TaNb5C3 in Cm; PBEsol; ΔH_f -0.57 eV per atom
Ti3MoCu2 in P4/mmm; PBEsol; C33 177.5 GPa; C44 50.55 GPa; orientationally averaged unscreened plasma frequency 4.177 eV; bare in-plane plasma frequency ω_p,ab 4.414 eV; intraband plasma frequency ω_p (E ∥ c) 3.658 eV; product of resistivity and electron mean free path, averaged over directions 9.080 10⁻¹⁶ Ω m²
TeAsI in P3m1; PET-OMat-S+D3(BJ) (machine-learned potential); average volume per atom 31.6 Å^3/atom
Pt2Cd2SSe3 in R3m; HSE06; calculated bandgap energy 0.00 eV
GaAl3N4 in P3m1; HSE06; calculated minimum direct band gap 4.725 eV; vs observed: Al0.75Ga0.25N (alloy, wurtzite, P63mc): band gap = 5.25 eV (film, 300 K, deep-UV photoluminescence)
K2ZrF6 in P-31m; HSE06; calculated minimum direct band gap 9.262 eV; arithmetic mean of the Voigt and Reuss shear moduli 13.68 GPa; Hill Young's modulus E_H 35.67 GPa; C11 47.03 GPa; C12 21.83 GPa; C13 23.57 GPa
Ba2SrCaCd in P4/mmm; r2SCAN; ρλ figure of merit for c-axis transport 25.37 10⁻¹⁶ Ω m²
ZrVGa in I4/mmm; PET-OMat-S (machine-learned potential); C44 76.02 GPa; Poisson's ratio from the Hill-averaged bulk and shear moduli 0.321
AgH4WNS4 in I-4; HSE06+D3(BJ); average volume per atom 15.9 Å^3/atom
CaPd2AsP3 in Imm2, +1.2% equibiaxial strain in (001); r2SCAN; strain-induced change in total energy 3.419 meV atom⁻¹; average in-plane stress (tensile positive) 2.250 GPa
4H-SiC, sheared by +3% between the [0001] and [1-100] axes; LDA; softest optical mode frequency at q = 0 (negative if unstable) 190.4 cm-1
MgZnPbSnS4 in P2/m, uniaxial [010] strain of +1.2%; r2SCAN; average volume per atom 21.3 Å^3/atom
Mg3Zn5Ge4 in P-43m; WC; average volume per atom 18.8 Å^3/atom
AlIn3Ge2S2 in C2; GW (G0W0 from HSE06); calculated minimum direct band gap 1.278 eV
Al2Ga2TiO8 in C2/m; r2SCAN (remark: doubtful); electron effective mass 2.14 mₑ
Ru2SiP in P4/mmm; PET-MAD-S 1.6 (machine-learned potential); arithmetic mean of the Voigt and Reuss shear moduli 129.4 GPa; Hill Young's modulus E_H 330.8 GPa; C11 451.1 GPa; C12 146.7 GPa; C13 149.4 GPa; C33 445.1 GPa